When L12-ordered Ni3Co (+1.6% biaxial strain in the (001) plane) is calculated with SOGGA, the density of states within about 0.2 eV of the Fermi level is 1.533 states/eV per atom, the mean Fermi velocity is 2.168 10⁵ m/s, the spin polarisation near the Fermi level is -79.36 %, the largest spin moment on one atom is 1.687 μB, the energy relative to the unstrained cell is 4.779 meV/atom and the mean in-plane stress, positive in tension is 4.375 GPa. Measurements on unstrained Ni3Co (alloy, Fm-3m) find an ordered moment of 1.9 μB (for Co, neutron diffuse scattering).
We ran PET-MAD-S 1.6 (machine-learned potential) on NaIn2GaF6 [Fm-3m] and found that its bulk modulus is 53 GPa.
We ran M11 on BaCaCdP2 [Cmc21] and found that its calculated smallest direct gap is 6.028 eV.
When MgHg2Zn3Te6 [P3m1] (-3.6% uniaxial strain along [0001], other dimensions held) is calculated with DD-RSH-CAM, the calculated band gap is 1.6 eV.